Computed values

1. Ti3HfO8 (space group Cmmm, No. 65), +4.5% biaxial strain in the (010) plane, other dimensions held: PBE calculated direct gap Eg,dir 1.842 eV
2. SnCdO3 (space group R32, No. 155), -3% biaxial strain in the (0001) plane: r2SCAN effective mass of electrons 0.20 mₑ
3. 3R-MoS2 (space group R3m), +1.5% biaxial strain in the (0001) plane: GFN1-xTB (tight binding) (remark: doubtful: it relaxed to a cell whose proportions differ from the given one's by over 8%; without LO-TO splitting) highest-frequency Γ mode without LO–TO splitting 394 cm^-1; vs experiment: unstrained MoS2 (P63/mmc): highest zone-centre phonon = 470 cm⁻¹ (300 K, infrared reflectivity)
4. natrite (Na2CO3), -1.5% biaxial strain in the (001) plane: r2SCAN (remark: doubtful) lattice strain Δd/d0 of the (001) planes 1.500 %
5. ScGe2GaTe5 (space group P3m1, No. 156): PBE average DOS within approximately ±0.2 eV of the Fermi level 0.397 states/eV per atom
6. TaTiSiGe (space group Pmmm, No. 47): rSCAN average DOS within approximately ±0.2 eV of the Fermi level 0.435 states/eV per atom
7. GaAl5P6 (space group P31m, No. 157): PET-MAD-S 1.6 (machine-learned potential) heat of formation -0.69 eV atom⁻¹
8. AlB2N3 (space group Fmm2), at 1 GPa: PBE (remark: doubtful) hole effective mass (harmonic mean over directions) 1.022 mₑ
9. Nb4Fe2K2O13 (space group C2/m, No. 12): PBE+U atomic volume 14.8 Å3/atom
10. PbSi3CGe3 (space group Pmm2): PBEsol unit cell dimension a 3.889 angstrom, b-axis lattice constant 7.624 angstrom, length of lattice vector c 5.479 angstrom, mass density 5.330 g/cm3, average nearest-neighbor distance 2.187 angstrom
11. PdBrCl (space group Cc, No. 9), +2% uniaxial strain along [100]: optB88-vdW calculated band gap Eg 0.61 eV
12. Ga4PAs2Sb (space group Cm, No. 8): PBEsol mass density 5.157 g/cm3, average nearest-neighbor distance 2.424 angstrom, unit cell dimension a 13.41 angstrom, b-axis lattice constant 4.047 angstrom, length of lattice vector c 7.008 angstrom, β (conventional cell) 100.0 deg